Ga3AlN2Sb2 (No. 6) by PET-OMat-S (machine-learned potential) => lowest zone-center optical phonon frequency (negative if imaginary) 61.53 cm^-1
AuAg (No. 221) by LDA (VWN) => calculated Eg 0.00 eV
Co9ZnGa2 (P4/mmm), on the lattice of Cu9ZnGa2 by r2SCAN meta-GGA => density of states within about 0.4 eV of the Fermi energy 1.096 states/eV per atom, electron spin polarization in an energy window around EF -67.33 %, largest local spin magnetic moment μ_spin 1.875 μB
YScC3N6 (No. 8) by r2SCAN meta-GGA => median photon energy of the optical transitions 6.705 eV
Hf4Mn (I4/m) by r2SCAN meta-GGA => mean atomic volume 19.7 Å^3/atom
scheelite-type potassium pertechnetate (No. 88), -0.8% biaxial strain in the (001) plane by DFT (PBEsol) => lattice constant a 5.609 angstrom, unit-cell parameter c 12.68 angstrom, density ρ 3.346 g/cc, mean nearest-neighbour distance 1.890 angstrom, shortest O–neighbor distance in the first coordination shell 1.712 angstrom, longest O–neighbour distance in the first coordination sphere 1.712 angstrom; vs measured: unstrained KTcO4 (scheelite, I41/a): a = 5.654 Å (X-ray diffraction)
CaB6 (Pm-3m) by DFT (PBEsol) => bulk modulus 153 GPa; vs measured: bulk modulus = 170 GPa (powder, synchrotron XRD in a diamond anvil cell at room temperature)
CdGeO2 (No. 8) by r²SCAN+rVV10 (remark: doubtful: the cells may differ in a second way, such as a distortion that only some of them made, so their differences needn't come from the stated change) => density ρ 6.615 g/cc, lattice constant a 13.38 angstrom, unit-cell edge length b 3.027 angstrom, unit-cell parameter c 5.381 angstrom, average distance from the Cd site to its 4 nearest neighbors 2.339 angstrom
CsRbBi3 (No. 69), on the lattice of CsKBi3 by DFT (PBEsol) => density of states within about 0.2 eV of the Fermi energy 0.260 states/eV per atom
HfZrCu2Ga2 (P-6m2), +1% uniaxial strain along [0001] by HSE06 hybrid DFT => calculated Eg 0.00 eV
D88 Mn5Ge3 by DFT-LDA => density of states within about 0.4 eV of the Fermi energy 1.028 states/eV per atom, electron spin polarization in an energy window around EF -1.47 %, largest local spin magnetic moment μ_spin 2.706 μB; vs measured: ordered moment = 2.35 μB (hexagonal Mn5Si3-type (D8_8), powder, for Mn, 50 K, vibrating sample magnetometry)
Ta8NiC4S8 (No. 166), +1% biaxial strain in the (0001) plane by PET-OMat-S (machine-learned potential) => elastic strain energy 2.827 meV atom⁻¹, mean biaxial stress (tension positive) 2.904 GPa